Simulation summary

Compound	Symmetry	Case	Functional	Remark	Result	measured
Al₅N₃P₂	R3m	-	rev-vdW-DF2	-	density of states within about 0.2 eV of the Fermi level 0.080 states/eV per atom	-
InNaSTe	Cc	-	r2SCAN	-	density 3.879 g/cm³; mean distance to the nearest neighbour 2.628 Å; lattice constant a 9.670 Å; lattice constant b 9.778 Å; lattice constant c 7.004 Å; β of the conventional cell 129.7 °	-
TlKGeCl₅Br	Imm2	-	PBEsol	-	mean electronic relative permittivity 3.818; long-wavelength refractive index (mean over directions) 1.954	-
Mg3ZnSe2Te2	R3m	on the lattice of Cd3ZnSe2Te2	PBEsol0	-	calculated smallest direct gap 2.711 eV	-
ordered Cd₀.₂₅Hg₀.₅Mg₀.₂₅S₀.₂₅Se₀.₇₅	Pm	-	PBEsol	-	energy of formation -0.56 eV/atom	-
Al₃MgBa	I4̄m2	-	SevenNet-l3i5 (machine-learned potential)	-	volume 25.1 Å³/atom	-
MgCuInS3	Cm	-	optPBE-vdW	doubtful	hole mass (harmonic mean over directions) 0.443 m_e	-
ZnMg₅O₆	P2/m	-	LDA	-	calculated band gap 3.65 eV	-
ZnSnCaSb₂	Cmc2₁	-	PET-MAD-S 1.6 (machine-learned potential)	doubtful: it relaxed to a cell whose proportions differ from the given one's by over 8%	energy of formation -0.40 eV/atom	-
HfSe₂	R3̄m	cell parameters taken from TiSe₂	r2SCAN+rVV10+SOC	-	calculated band gap 0.00 eV	unstrained HfSe2 (P-3m1): band gap 1.1 eV
TaRbSe₂	P6̄m2	-	SCAN+rVV10	-	volume 23.3 Å³/atom	-
InGa2Te2Se	Cm	-	LDA	doubtful: it includes the strain energy of another functional's geometry	energy of formation -0.33 eV/atom	-
NiLaAs	P6₃/mmc	-	HSE06	-	volume 20.3 Å³/atom	-
NiIn2	Fm-3m	-1% biaxial strain in the (001) plane	PBEsol	-	volume 19.0 Å³/atom	-
Th₂NSbO	P3m1	-	SevenNet-0 (machine-learned potential)	without LO-TO splitting	top optical phonon 445 cm-1	-
ScRhPdCu	Pmmm	-	PBEsol	-	density of states within about 0.2 eV of the Fermi level 0.551 states/eV per atom; mean Fermi velocity 4.116 10⁵ m/s; shear modulus (Hill average) 70.48 GPa; Young's modulus (Hill average) 185.7 GPa; Drude plasma energy (mean over directions) 4.526 eV; resistivity times mean free path, ρλ (mean over directions) 11.83 10⁻¹⁶ Ω m²	-
CaPdAuGa2	I-4m2	-	PET-OMat-S (machine-learned potential)	-	volume 20.3 Å³/atom	-
Al₂AsPSe₆Te₂	P1	-	PBEsol	-	energy of formation -0.24 eV/atom	-
AcLi₂NaP₂	P3̄m1	biaxially strained by -4.5% in the (0001) plane, cell otherwise fixed	HSE06	-	calculated band gap 1.24 eV	-
AgAuCdGeTe4	I-4	-	HSE06	-	calculated band gap 0.37 eV	-
Zn₂InPdBa	I4mm	-	HSE06	-	density of states within about 0.2 eV of the Fermi level 0.459 states/eV per atom	-
ordered YNaSTe₀.₅Se₀.₅	Amm2	-	r2SCAN	-	mean electronic relative permittivity 6.036; long-wavelength refractive index (mean over directions) 2.457	-
KYSe₂	P3̄m1	cell parameters taken from YAgSe₂	HSE06	-	calculated smallest direct gap 3.300 eV	-
ordered MoSSe₀.₅Te₀.₅	Cm	+2% (100) biaxial strain	HSE06+D3(BJ)	-	calculated band gap 0.82 eV	-
Pd2In3	P-3m1	-	r2SCAN	-	density of states within about 0.2 eV of the Fermi level 0.280 states/eV per atom; Drude plasma energy (mean over directions) 5.779 eV; Drude plasma energy (in the basal plane) 6.179 eV; Drude plasma energy (along c) 4.880 eV; resistivity times mean free path, ρλ (mean over directions) 14.95 10⁻¹⁶ Ω m²; resistivity times mean free path, ρλ (in the basal plane) 13.41 10⁻¹⁶ Ω m²	-
MgCdZn2S4	P-42m	+2% biaxial strain in the (001) plane	HSE06	-	calculated band gap 3.02 eV	-
Ni₄Pt	I4/m	-	LDA	-	density of states within about 0.4 eV of the Fermi level 1.599 states/eV per atom; spin polarisation near the Fermi level -48.55 %; largest spin moment on one atom 0.627 μB	-
In4Ga2Sb3As3	P3m1	-	vdW-DF3-opt2	-	energy of formation -0.11 eV/atom	-
BaSb₂O₄	R3̄m	-	r2SCAN+D4	-	hole mass (harmonic mean over directions) 1.548 m_e	-
Mn₂MgO₈	P3̄m1	-	r2SCAN+D3(BJ)	doubtful	mean electron mass 3.09 m_e	-
NiCo₃GeSi₃	R3	-	HSE06	-	density of states within about 0.2 eV of the Fermi level 0.270 states/eV per atom	-
Sr₄AsBiO	I4mm	-	mBJ	-	calculated smallest direct gap 1.637 eV	-